When Hf$_2$V$_3$Mn intermetallic [R-3m] is calculated with DFT-HSE06, the cell volume per atom is 15 Å³ per atom.
As measured, unstrained CdSe (P63mc) has a volume of 28.05 Å³/atom (diffraction). When sphalerite-type CdSe (-1.2% biaxial strain parallel to (110)) is calculated with Stillinger-Weber (force field), the cell volume per atom is 27 Å³ per atom.
When MgZrCo$_4$ intermetallic [F-43m] is calculated with AM05, the cell volume per atom is 13 Å³ per atom.
We ran DFT-r2SCAN on ordered Ga$_{0.25}$Al$_{0.75}$N [R3m] (+1% biaxial strain parallel to (0001)) and found that its cell volume per atom is 11 Å³ per atom.
We ran PET-MAD-S 1.6 (machine-learned potential) on the silver indium aluminum fluoride AgIn$_2$AlF$_6$ [Fm-3m] and found that its cell volume per atom is 15 Å³ per atom.
When RhCuAl6 [Fm-3m] is calculated with PET-OMAD-S (machine-learned potential), the cell volume per atom is 14 Å³ per atom.
We ran r2SCAN+D3(BJ) on Ti$_3$Mo$_3$IrAl intermetallic [R3] and found that its cell volume per atom is 15 Å³ per atom.
We ran r2SCAN+SOC on LaIn2BiS4 [P2/m] and found that its cell volume per atom is 28 Å³ per atom.
When the lanthanum cadmium copper silicide La$_2$CdCuSi$_2$ [P-6m2] is calculated with SCAN, the cell volume per atom is 23 Å³ per atom.
When Y$_2$ZnIn intermetallic [P4/mmm] (+1.2% axial strain in the [001] direction) is calculated with HISS, the cell volume per atom is 25 Å³ per atom.
When TaRuRh2 [P4/mmm] is calculated with DFT-r2SCAN, the cell volume per atom is 15 Å³ per atom.
We ran r2SCAN+SOC on CaSc$_2$In$_3$ intermetallic [P4/mmm] and found that its cell volume per atom is 24 Å³ per atom.